DFT results

Within BLYP, NbIr (space group P4/mmm) is found to have a V/N of 16.8 Å³ per atom. In the lab, it shows a volume of 15.67 Å³/atom (diffraction). Within r²SCAN+rVV10, o-lithium borohydride is found to have a V/N of 8.3 Å³ per atom.